Simulation summary

crystal, space group, case, theory, remark, result, experiment
Nb5C2, C2/c, dilute S solute, r2SCAN meta-GGA, -, solution energy of S on the C site -1.89 eV; ΔH_sol(S on C site) at saturation 0.59 eV; ΔV per S-for-C substitution 9.5 Å3, -
O7 Ta2 Zn2, "C2/m, monoclinic", (010) surface, r2SCAN meta-GGA, perhaps lowered by a distortion, surface energy σ 0.75 J/m^2, -
cubic scandium nitride, -, -, r2SCAN+rVV10, -, atomic volume 11.3 Å³/atom, volume = 11.39 Å³/atom (diffraction)
Ce1 Ni1, "Cmcm, orthorhombic", (010) surface, r2SCAN meta-GGA, "on (010), O next to Ce, H to Ce and Ni", r2SCAN activation energy for dissociation of adsorbed H₂O 0.06 eV; dissociative chemisorption energy of H₂O with fragments on neighbouring sites at the r²SCAN level -2.59 eV; DFT-r2SCAN transition-state energy for bond cleavage in H₂O -0.701 eV, -
C40 tantalum disilicide, "P6₂22, hexagonal", -, r2SCAN meta-GGA, -, ΔHf -0.45 eV/atom, formation enthalpy = -119.3 kJ/mol (hexagonal)
As6 Ca5 Sn2, "Pbam, orthorhombic", -, HSE06 hybrid DFT, -, computed Eg^dir 0.91 eV; computed band gap with SOC 0.80 eV, -
Cd8 Mg3 Pb1 Te12, "P1, triclinic", -, HSEsol, -, net spin moment 0.00 μB per atom, -
Mg1 Pd8 Sb2, "P4/mmm, tetragonal", -, r2SCAN meta-GGA, -, compression modulus 115 GPa, -
Au2 Cs1 Na1, "Pnma, orthorhombic", neutral Na vacancy defect (Vac_Na), r2SCAN meta-GGA, -, change in net magnetic moment per vacancy 0.00 μB, -
Ga1 Pt1 Th1, "P-62m, hexagonal", -, r2SCAN meta-GGA, -, compression modulus 129 GPa, -
brownmillerite Sr₂In₂O₅, "Ima2, orthorhombic", Na on the Sr site (Na_Sr), "the study of a defect (r2SCAN, along one configuration coordinate)", -, HR factor of the defect 18.6; acceptor emission bandwidth at RT 0.535 eV, -
Ga11 La1 O20 Sr2, "Cm, monoclinic", -, r2SCAN+rVV10, -, interband spacing to the next-higher band at the electron band edge 1.77 eV; closest approach in energy of the top valence band to the next lower band around the VBM 0.04 eV; effective hole mass mh* along the direction of smallest mass 1.99 m₀; effective hole mass mh* along the direction of largest mass 45.17 m₀; abs(Ev↑ − Ev↓) 0.00 eV; energy separation to the next band at the valence band maximum 0.29 eV, -
Cd1 Ge2 Sc2, "P4/mbm, tetragonal", (221) surface, r2SCAN meta-GGA, -, surface energy σ 1.18 J/m^2, -
milotaite (PdSbSe), -, -, r2SCAN meta-GGA, -, ΔHf -0.44 eV/atom, -
Co4 Ho1 Ni1, "P-6m2, hexagonal", (10-11) surface, r2SCAN meta-GGA, -, surface energy σ 2.13 J/m^2, -
C6 Ta5 V1, "C2/m, monoclinic", -, DFT (PBEsol), -, density 13.37 g/cm3; energy relative to the most stable decomposition products 31 meV per atom; DOS(EF) 0.34 per eV per atom, -
Hg2 Mg1 S3, "Imm2, orthorhombic", interstitial Ag atom (Agᵢ), "the study of a defect (r2SCAN+rVV10, against HSE06's band edges)", -, "E_form (mid-gap Fermi level, growth conditions favoring the defect) 0.51 eV; formation energy of the interstitial with the Fermi level at midgap, referenced to the pure element 0.51 eV", -
Bi1 Dy1 Se3, "Pnma, orthorhombic", -, r2SCAN+rVV10, -, density 7.74 g/cm3; energy relative to the most stable decomposition products 56 meV per atom, -
C5 Mg1 Sc8, "C2/m, monoclinic", -, r2SCAN meta-GGA, -, atomic volume 16.8 Å³/atom, -
Fe3CoAl4, P4/mmm, -, r2SCAN meta-GGA, -, modulus of rigidity 99 GPa; E-modulus 243 GPa, -
Al7 Mo1 O32 W8, "Cm, monoclinic", -, r2SCAN+U, -, compression modulus 227 GPa, -
Hf3GeO8, I-42m, (001) surface, "band alignment (HSE06, as a correction to r2SCAN)", -, "HSE06 conduction band offset relative to InP 1.77 eV; HSE06 hole injection barrier from InP 3.26 eV; lower of the electron and hole barriers from InP (HSE06, most stable facet) 1.77 eV", -
Li1 Ni1 O4 Sb1, "P4₁22, tetragonal", "(110) surface, slab: large", the study of adsorption in HSE06 (starting from r2SCAN's structures), -, adsorption energy E_ads of NH₃ calculated with the HSE06 hybrid functional -0.90 eV, -
iron triantimonide skutterudite, -, -, r2SCAN meta-GGA, -, computed band-gap energy 0.00 eV, "FeSb3 (skutterudite, Im-3): band gap = 0.02 eV (approximate, from transport; annealed multilayer film, electrical transport)"